{"formula": "SnCs2GeBr6", "sg": "P4/m", "measured": "SnCs2GeBr6 (alloy, Pm-3m): band gap 1.9 eV (diffuse reflectance)", "xc": "PBE0@PBE", "calculated band-gap energy [eV]": 1.51}